At the vdW-DF3-opt1 level, ZrCuAl [P6₃/mmc] (fixed TiCuAl cell) shows a calculated band gap of 0.00 eV.
According to HSE06, TbOs2Si2 [I4/mmm] has a calculated band gap of 0.00 eV.
At the HSE06 level, MgCd3SeTe3 [R3m] shows a calculated band gap of 1.65 eV.
At the LDA level, LaPd₂Si [R3̄m] shows a calculated band gap of 0.00 eV.
According to GW (G0W0@HSE06), LaScTa₂O₈ [C2] (biaxially strained by -1% in the (100) plane) has a calculated band gap of 5.95 eV.
According to PBEsol, NiLi7 [Fm-3m] (on the lattice of NiAg7) has a calculated band gap of 0.00 eV.
At the HSE06 level, Sr₂AsI [R3̄m] shows a calculated band gap of 2.19 eV.
At the HSE06 level, Ti₂NbAl₃ [P3̄m1] shows a calculated band gap of 0.00 eV.
According to HSE06, Mg3ZnO4 [P3m1] (-2% uniaxial strain along [0001]) has a calculated band gap of 3.80 eV.
According to HSE06, RbK₂InCl₄ [P2/m] (biaxially strained by +1.5% in the (001) plane) has a calculated band gap of 4.31 eV.
According to HSE06, Zn₈SeTe₇ [P3m1] (biaxially strained by -1% in the (101̄0) plane) has a calculated band gap of 1.63 eV.
At the HSE06 level, V₆Pd₂CuAu [Amm2] (ε_[001] = -2%, uniaxial) shows a calculated band gap of 0.00 eV.
At the HSE06 level, KTlAg₄Nb₂S₈ [Pm] shows a calculated band gap of 2.71 eV.
At the sX-LDA level, ZrAu [P4/nmm] shows a calculated band gap of 0.00 eV.
At the HSE06 level, BaCu₂HfS₄ [I222] (ε_[100] = -2.4%, uniaxial) shows a calculated band gap of 2.41 eV.
According to r2SCAN, Cs₂MgI₂Br₂ [I4/mmm] has a calculated band gap of 3.79 eV.
According to HSE06, zincblende MgSe [F4̄3m] (biaxially strained by +0.75% in the (111) plane) has a calculated band gap of 3.54 eV. Experimentally, unstrained MgSe (zinc blende, F-43m) has a band gap of 4.05 eV (300 K).
At the HSE06 level, ScBiOS₂ [Ima2] shows a calculated band gap of 1.84 eV.
At the M08-SO level, NaLiCdTiO₄ [I4̄] (biaxially strained by -1.5% in the (001) plane) shows a calculated band gap of 6.90 eV.
At the WC level, InAl₃P₃As [P3m1] shows a calculated band gap of 1.33 eV.
At the HSE06 level, In₃Al₂P₃As₂ [R3m] (under 3 GPa pressure) shows a calculated band gap of 1.58 eV.
According to r2SCAN, 8H-SiC [P63mc] (+3% uniaxial strain along [1-100]) has a calculated band gap of 1.93 eV. When unstrained SiC (8H, P63mc) is measured, the band gap is 2.86 eV (indirect, exciton gap).
According to WC, Cs₂SrCd₂S₄ [C2/m] has a calculated band gap of 1.91 eV.
According to HSE12s+SOC, Ga₃BP₃As [Amm2] (fixed Ga₃BP₃Sb cell) has a calculated band gap of 1.50 eV.
At the HSE06+D3(BJ) level, 1T-HfSe2 [P-3m1] (at 1 GPa) shows a calculated band gap of 0.62 eV. Experiment gives HfSe2 (CdI2 type, P-3m1) at ambient pressure a band gap of 1.13 eV (indirect, optical absorption).
At the r2SCAN level, α-Ti [P63/mmc] (-1.2% biaxial strain in the (10-10) plane) shows a calculated band gap of 0.00 eV. As measured, unstrained Ti (P63/mmc) has a band gap of 0 eV (a metal, no gap).
According to r2SCAN, Mg₂SeTe [P4̄m2] has a calculated band gap of 2.53 eV.
At the PBE0 level, Na₂BiOF₅ [I4mm] shows a calculated band gap of 4.58 eV.
At the HSE06 level, RbAuS2 [Pmmm] (on the lattice of KAuS2) shows a calculated band gap of 1.31 eV.
At the r2SCAN level, cubic antiperovskite Mg₃NP shows a calculated band gap of 2.20 eV.
According to PBEsol+DMFT, Rh2PtNiAl4 [R-3m] has a calculated band gap of 0.00 eV.
At the SCAN level, AlBN₂ [R3m] (under 5 GPa pressure) shows a calculated band gap of 3.49 eV.